DFT results

| formula | space group | system | functional | remark | result | measured |
|---|---|---|---|---|---|---|
| CaMg₂As₂ | P3̄m1 | - | r²SCAN+rVV10 | - | compression modulus 56 GPa | - |
| YAgBi₂ | P4/nmm | - | r2SCAN | - | r2SCAN plasma frequency 4.67 eV; r2SCAN resistivity of a square wire of width 8 nm at 300 K 43.0 micro-ohm cm; r2SCAN electron-phonon resistivity at 77 K in the Ziman approximation 4.81 micro-ohm cm; τ_Drude (300 K, r2SCAN) 9.9 fs; phonon-limited (1/ρ)(dρ/dT) at T = 300 K from r2SCAN 0.343 % per K; resistivity anisotropy ρ_max/ρ_min (r2SCAN) 3.58 | - |
| Pr₃In₂Sn₃ (110) surface | Cmcm | - | r2SCAN | - | work function Φ 3.68 eV | - |
| rhombohedral barium titanate | R3m | - | r2SCAN | - | lattice thermal conductivity along the most conductive direction at 300 K (BTE, r2SCAN) 7.53 W m⁻¹ K⁻¹ | - |
| Nb2CuSi2 | P4/mbm | (210) surface | r2SCAN | - | work function Φ 3.86 eV | - |
| GeO (germanium monoxide) | P2₁2₁2₁ | - | Boltzmann equation in the hybrid HSE06 | - | proportion of lattice thermal conductivity due to interband phonon tunnelling at 300 K (Boltzmann transport, HSE06) 8.87 %; highest-to-lowest directional ratio of lattice thermal conductivity κl at 300 K obtained by solving the BTE with HSE06 1.07; smallest principal value of the lattice thermal conductivity tensor at 300 K (HSE06) 2.67 W m⁻¹ K⁻¹; mean relative phonon linewidth at 300 K (BTE, HSE06) 2.73 %; orientationally averaged κph at T = 300 K from the BTE with HSE06 force constants 2.75 W m⁻¹ K⁻¹ | - |
| PbBi₂Nb₂O₉ (lead bismuth niobate) | I4/mmm | - | an optimally tuned hybrid (PBE-based, with a spin-orbit correction) | - | theoretical difference between the minimum direct gap and the fundamental gap with the optimally tuned hybrid functional 1.15 eV | - |
| CaNi₂Sn | Pmma | - | r2SCAN | - | ρ 6.30 g/cc; ΔE vs. competing phases 44 meV/atom; cohesive energy 3.98 eV atom⁻¹; density of states at the Fermi level 0.77 per eV per atom | - |
| AlSiCN | P3m1 | (01-13) surface | r2SCAN | may be polar | surface energy γ 3.05 J/m2 | - |
| ScIn₂Te₄ | R3̄m | - | the bands' velocities (r²SCAN, with PBEsol's spin-orbit correction) | - | Drude plasma energy at the r2SCAN level, with any correction for the spin-orbit interaction 2.28 eV | - |
| Ti₂NCl₂ MXene | - | - | vdW-DF3-opt2 | - | enthalpy of formation -1.90 eV atom⁻¹ | - |
| Lu₅Ge₄ | Cmce | - | r2SCAN | - | magnetic moment per atom 0.00 Bohr magnetons per atom | - |
| Li₂Pt | P6/mmm | - | r2SCAN | - | ρ 8.68 g/cc; ΔE vs. competing phases -53 meV/atom; cohesive energy 3.50 eV atom⁻¹; density of states at the Fermi level 0.22 per eV per atom | - |
| As₄S₃ (tetraarsenic trisulfide) | Pnma | - | HSE06+D3 | - | volume per atom 24.3 Å³/atom | volume 26.08 Å³/atom (diffraction) |
| Ti₂TcCo | Fm3̄m | - | r²SCAN+DMFT at 600 K with a fixed double counting, paramagnetic, with an assumed rate for phonons | with mostly assumed scattering | electrical resistivity at 600 K from dynamical mean-field theory 47 micro-ohm cm; DMFT Seebeck coefficient at 600 K 26.5 uV/K | - |
| PuNi3-type YNi₃ (101̄1) surface | - | - | r2SCAN | - | work function Φ 3.13 eV | - |
| cubic antiperovskite Sr₃BiN | - | - | HSE06 | - | theoretical minimum vertical gap between the valence and conduction bands 0.94 eV; bandgap calculated with spin–orbit coupling (SOC) 0.59 eV; ρ 5.67 g/cc; ΔE vs. competing phases -150 meV/atom | band gap 0.89 eV (powder, diffuse reflectance) |
| Ta₂Ni₃S₈ | Pbam | - | AMSET without the carriers' screening of phonons (r²SCAN's bands fitted to HSE06's, with spin-orbit coupling) | - | hole mobility at 300 K (AMSET) 47 cm² V⁻¹ s⁻¹; AMSET power factor S²σ at optimal hole doping at 300 K 15.0 μW/(cm K²); Seebeck coefficient calculated with AMSET at 300 K and a hole concentration of 10¹⁹ cm⁻³ 426 uV/K; peak p-type ZT at 300 K with an assumed lattice thermal conductivity 0.39; AMSET hole mobility along the second-best axis at 300 K 48 cm² V⁻¹ s⁻¹; intrinsic hole–polar-phonon scattering rate at 300 K 22.2 per ps | - |
| PbW₂O₈ (010) surface | P2/c | - | r2SCAN | - | surface energy γ 0.52 J/m2 | - |
| Ti₂Ge | P6̄2m | - | rev-vdW-DF2 | - | volume per atom 16.1 Å³/atom | - |
| AgScSe₂ | P2₁2₁2₁ | - | r²SCANh | without LO-TO splitting | maximum zone-center phonon frequency (no LO-TO splitting) 271 cm^-1 | - |
| BiAsO4 | I41/a | - | r2SCAN | - | magnetic moment per atom 0.00 Bohr magnetons per atom | - |
| In₅SnSb₃Te | P1 | - | Boltzmann equation in the hybrid HSE06 | k-mesh untested | HSE06 anisotropy ratio (max/min) of the lattice thermal conductivity at 300 K 1.02; smallest principal value of the lattice thermal conductivity tensor at 300 K (HSE06) 5.88 W m⁻¹ K⁻¹; orientationally averaged κph at T = 300 K from the BTE with HSE06 force constants 5.94 W m⁻¹ K⁻¹ | - |
| Na₅UO₅ | C2/m | temperature: 300 | Boltzmann equation in r²SCAN | - | mean relative spectral width of the phonon modes at 300 K from Boltzmann transport theory at the r²SCAN level 2.71 %; fractional contribution of intermode tunnelling to κph at T = 300 K from the phonon Boltzmann equation in r2SCAN 13.58 % | - |
| Sc₅Si₆ | Cmmm | - | r2SCAN | - | λ × mean-squared phonon energy 228 meV²; α²F-weighted log-average phonon energy from r2SCAN, including any correction for SOC 26.3 meV | - |
| AgSeO₄ | C2/c | - | r2SCAN | - | theoretical bandgap energy 0.60 eV | - |
| HgGeSe | P21/m | - | r²SCAN+rVV10 | - | modulus of rigidity 11 GPa; Young's modulus E 30 GPa | - |
| Ag₂CdSnSe₃S | Cm | - | r2SCAN | - | λ (r2SCAN, 0.05 holes/atom) 0.293; Allen–Dynes log-average phonon frequency (0.05 holes/atom, r2SCAN) 7.5 meV; anisotropic Tc at a doping of 0.05 holes per atom (r2SCAN) 0.0 K; superconducting Tc at 0.05 holes/atom (r2SCAN) 0.0 K | - |
| Lu₄MgGe₄ | Pnma | - | r2SCAN | - | theoretical bandgap energy 0.00 eV | - |
| Ba₃Ge₂N₂ | P2₁/m | - | r²SCAN+rVV10 | - | majority-minus-minority spin polarisation of the current 0.00 %; rms Fermi velocity 4.40 10⁵ m/s; minimum plasma frequency over all directions 0.39 eV; ρ0λ 56.1 10⁻¹⁶ Ω m²; ρ0λ along the optimal transport axis 19.7 10⁻¹⁶ Ω m²; a-axis plasma frequency 0.47 eV | - |
| AgCdGaTe3 | Cc | (010) surface | r²SCAN+rVV10 | - | surface energy γ 0.39 J/m2 | - |
| TlBiTe₂ (thallium bismuth telluride) | R3̄m | - | r2SCAN | - | lattice thermal conductivity along the a axis at 300 K from the Boltzmann transport equation with r2SCAN 0.92 W m⁻¹ K⁻¹; component of the lattice thermal conductivity tensor along b at 300 K (DFT-r2SCAN, BTE) 0.92 W m⁻¹ K⁻¹; c-axis lattice thermal conductivity at 300 K from the Boltzmann transport equation with r2SCAN 0.70 W m⁻¹ K⁻¹; phonon mean free path at 50% cumulative lattice thermal conductivity at 300 K (BTE, r2SCAN) 8.2 nm; average LTC at 300 K excluding isotope scattering, from r2SCAN Boltzmann transport calculations 0.85 W m⁻¹ K⁻¹; 4-phonon to total scattering rate ratio for heat-carrying modes (phonon BTE, r2SCAN, 300 K) 18.7 % | - |